DFT results

C40 VSi2 [P6222], +2% uniaxial strain along [0001]
functional: MVS
density of states within about 0.2 eV of the Fermi level: 0.533 states/eV per atom

Pd$_5$Hg intermetallic [No. 123]
functional: PET-OMAD-S (machine-learned potential)
shear modulus (Hill average): 45.42 GPa
Young's modulus (Hill average): 125.4 GPa
elastic constant C11: 225.2 GPa
elastic constant C12: 130.8 GPa
elastic constant C13: 163.6 GPa
elastic constant C33: 205.1 GPa

Au7Li [I4/mmm], on the lattice of Au7Cu
functional: LDA
remark: doubtful
density of states within about 0.2 eV of the Fermi level: 0.267 states/eV per atom

Pt2Ni2CoRu3 [I4mm]
functional: SevenNet-0 (machine-learned potential)
volume: 13.3 Å³ per atom

gallium aluminum arsenide (Ga$_5$Al$_3$As$_8$) [No. 38]
functional: BLYP
calculated smallest direct gap: 1.009 eV

copper magnesium selenide (CuMgSe$_2$) [No. 36]
functional: PBEsol
formation energy: -0.53 eV per atom

BaSbAs [P21/m], +0.5% uniaxial strain along [001]
functional: PBEsol
volume: 31.3 Å³ per atom

Si$_2$PN$_3$ [No. 4]
functional: DD-RSH-CAM
onset of strong absorption (10 per μm): 3.950 eV
reflectance at 589 nm: 19.90 %
refractive index at 589 nm: 2.611
extinction coefficient at 589 nm: 0.000
refractive index at 193 nm: 3.003
extinction coefficient at 193 nm: 1.274

Al6Si5 [R-3c]
functional: TPSS
hole mass (harmonic mean over directions): 0.370 m_e

KGdSSe [No. 160]
functional: LDA
largest spin moment on one atom: 6.908 μB

francium potassium bromide (Fr$_3$KBr$_4$) [No. 65]
functional: PET-MAD-S 1.6 (machine-learned potential)
remark: doubtful: it relaxed to a cell whose proportions differ from the given one's by over 8%
formation energy: -1.96 eV per atom

lutetium aluminum niobium oxide (Lu$_2$AlNbO$_7$) [No. 8]
functional: PBEsol
calculated smallest direct gap: 4.132 eV

Cs2BaPb2Te4 [C2/m]
functional: r2SCAN
hole mass (harmonic mean over directions): 1.137 m_e

Cr$_3$Co intermetallic [No. 223], -0.8% uniaxial strain along [001]
functional: PBEsol
density: 8.231 g/cm³
mean distance to the nearest neighbour: 2.274 Å
shortest distance from Co to its first shell of neighbours: 2.464 Å
longest distance from Co to its first shell of neighbours: 2.482 Å
mean transverse strain: 0.192 %

potassium chromite (KCrO$_2$) [No. 12]
functional: PBEsol
calculated band gap: 1.49 eV

FeNi$_2$Au intermetallic [No. 166]
functional: PBEsol
density of states within about 0.2 eV of the Fermi level: 0.906 states/eV per atom
mean Fermi velocity: 3.645 10⁵ m/s
spin polarisation near the Fermi level: -63.21 %
largest spin moment on one atom: 2.707 μB
orbital moment of the most magnetic element: 0.060 μB

strontium iridium indium germanide (Sr$_2$Ir$_4$InGe$_3$) [No. 115]
functional: HSE06
density of states within about 0.2 eV of the Fermi level: 0.355 states/eV per atom

AuCd2InSe4 [I-42m]
functional: MS0
formation energy: -0.44 eV per atom

scandium hafnium oxide (Sc$_2$HfO) [No. 194]
functional: HSEsol
density of states within about 0.2 eV of the Fermi level: 0.587 states/eV per atom

Sc5Bi4Te [I4/mmm]
functional: r2SCAN
volume: 26.9 Å³ per atom

K$_5$AgO$_2$Se [No. 123], +2% uniaxial strain along [001]
functional: HISS
calculated band gap: 3.28 eV

ε-molybdenum(VI) oxide, -1.5% uniaxial strain along [100]
functional: r²SCAN+rVV10
volume: 12.2 Å³ per atom
observed: unstrained MoO3 (Pnma): volume = 12.69 Å³/atom (diffraction)

Ba$_3$In$_2$As$_2$P$_2$ [No. 8], -0.75% biaxial strain in the (001) plane
functional: HSE06
calculated smallest direct gap: 1.036 eV
energy relative to the unstrained cell: 1.054 meV/atom
mean in-plane stress, positive in tension: -0.620 GPa

cubic boron nitride, +1% biaxial strain in the (111) plane
functional: GFN1-xTB (tight binding)
energy relative to the unstrained cell: 3.765 meV/atom
mean in-plane stress, positive in tension: 10.00 GPa

gold indium sulfide (AuInS$_2$) [No. 84], +1% biaxial strain in the (001) plane
functional: MGGAC
remark: doubtful
hole mass (harmonic mean over directions): 1.569 m_e

indium aluminum phosphide (In$_3$Al$_2$P$_5$) [No. 160], -3% biaxial strain in the (11-20) plane
functional: PBEsol
hole mass (harmonic mean over directions): 0.252 m_e
energy relative to the unstrained cell: 18.97 meV/atom
mean in-plane stress, positive in tension: -4.377 GPa

C$_{18}$H$_{14}$O$_2$S$_2$ [No. 2]
functional: optB88-vdW
hole mass (harmonic mean over directions): 1.257 m_e

BaTaSbO$_6$ [No. 149]
functional: MS2
volume: 15.8 Å³ per atom

zirconium nickel gallium nitride (Zr$_4$NiGaN$_2$) [No. 187]
functional: r2SCAN
density of states within about 0.2 eV of the Fermi level: 0.687 states/eV per atom

NiAu$_2$ intermetallic [No. 12], at 4 GPa
functional: PBEsol
magnetic moment: 0.09 μB per atom

AgCNS [No. 15]
functional: PBEsol
remark: doubtful: it relaxed to a cell whose proportions differ from the given one's by over 8%
volume: 17.3 Å³ per atom
observed: volume = 18.00 Å³/atom (293 K, diffraction)

Sr2Ta2O7 [Cmc21]
functional: PBEsol
volume: 13.9 Å³ per atom
observed: volume = 13.84 Å³/atom (diffraction)